Calculated properties

1. BaNdInO4 [P21/c], (100) surface, ending in O over Ba, from the bulk band edges: DFT (r2SCAN) (remark: 4f levels left out) ionization potential 6.24 eV
2. orthorhombic Nb2Ba5O10 [Cmc2_1, #36], (1 1 0) facet, a half layer of Ba4O2 termination above O, from the bulk band edges: hybrid DFT (HSE06) ionization potential 4.83 eV
3. tetragonal AgSrTeF [P4/nmm, #129], (1 0 1) facet, Te termination above AgF, from the bulk band edges: hybrid DFT (HSE06) ionization potential 5.47 eV
4. tetragonal Ca4GeSe5 [I4, #79], (1 3 0) facet, Ca4GeSe5 termination above Ca4GeSe5, from the bulk band edges: r²SCAN+rVV10 ionization potential 4.72 eV
5. monoclinic C2H6O6P2Pu [P2_1/c, #14], (1 0 0) facet, H termination above 2 H, from the bulk band edges: r²SCAN+rVV10 ionization potential 5.83 eV
6. trigonal tripotassium sodium disulfate [P-3m1, #164], (10-10) facet, a half layer of KNa termination above 2 O, from the bulk band edges: DFT (r2SCAN) ionization potential 5.34 eV
7. monoclinic tin(II) iodide [C2/m, #12], (0 0 1) facet, I termination above Sn, from the bulk band edges: hybrid DFT (HSE06) ionization potential 5.82 eV [observed: SnI2 (C2/m): ionisation energy 5.64 eV (film, UPS)]
8. Ag2CdSnTe4 [I-42m], (110) surface, ending in CdSnTe2 over Ag2Te2, from the bulk band edges: r²SCAN+rVV10 ionization potential 5.16 eV
9. MnSc2SnO6 [R3], (01-12) surface, ending in 2 O over Mn, from the bulk band edges: hybrid DFT (HSE06) ionization potential 5.81 eV
10. Ba2NbWO6 [Fm-3m], (110) surface, ending in half a plane of O over Ba2NbWO2, from the bulk band edges: r²SCAN+U ionization potential 4.06 eV
11. tetragonal HgAg2GeS4 [I-42m, #121], (1 0 1) facet, a half layer of Hg termination above S, from the bulk band edges: hybrid DFT (HSE06) ionization potential 6.10 eV
12. Gd2GeO5 [P21/c], (10-1) surface, ending in O over O and O, from the bulk band edges: DFT (r2SCAN) ionization potential 6.67 eV
13. Ruddlesden–Popper TiPrNaO4, (1 0 0) facet, TiPrNaO4 termination above TiPrNaO4, from the bulk band edges: DFT (r2SCAN) (remark: 4f levels left out) ionization potential 5.14 eV
14. C32H28CaO14PbS4 [C2/m], (010) surface, ending in 2 O (out of C2O2) over S (out of C2S), 2 H, 2 C (out of C2S), 2 C, 2 H, 2 C (out of C2O2) and 2 C, from the bulk band edges: hybrid DFT (HSE06) ionization potential 8.07 eV
15. hexagonal Mn2SrBaO6 [P6_3/mmc, #194], (10-10) facet, a half layer of Ba2O2 termination above 2 O, from the bulk band edges: r²SCAN+U ionization potential 4.51 eV
16. triclinic Ag2PdS2O8 [P-1, #2], (0 1 0) facet, O termination above AgSO, from the bulk band edges: DFT (r2SCAN) ionization potential 7.26 eV
17. Bi2Se3 [P21/m], (101) surface, ending in Bi2Se3 over Bi2Se3, from the bulk band edges: hybrid DFT (HSE06) ionization potential 5.44 eV
18. orthorhombic TiBi2O5 [Cmc2_1, #36], (1 0 0) facet, O termination above Bi, O and TiO, from the bulk band edges: DFT (r2SCAN) ionization potential 7.50 eV
19. cubic Zn4RhSc [F-43m, #216], (1 0 0) facet, a half layer of Rh termination above 2 Zn, from the bulk band edges: hybrid DFT (HSE06) ionization potential 4.28 eV
20. monoclinic SrB2S4 [P2_1/c, #14], (0 1 0) facet, S termination above B, from the bulk band edges: DFT (r2SCAN) ionization potential 5.74 eV
21. tetragonal SnZn2Se4 [I-42m, #121], (0 0 1) facet, a half layer of Sn termination above 2 Se, from the bulk band edges: r²SCAN+rVV10 ionization potential 5.41 eV
22. monoclinic BaVO6As [P2_1/c, #14], (0 1 0) facet, O termination above Ba, from the bulk band edges: hybrid DFT (HSE06) ionization potential 7.69 eV
23. tetragonal Cd4TeSe2S [I-42m, #121], (0 0 1) facet, a half layer of Cd termination above TeS, from the bulk band edges: hybrid DFT (HSE06) ionization potential 5.80 eV
24. monoclinic Be2Ge2As3P [C2, #5], (1 1 0) facet, a half layer of As termination above Be, As and Ge, from the bulk band edges: DFT (r2SCAN) ionization potential 4.61 eV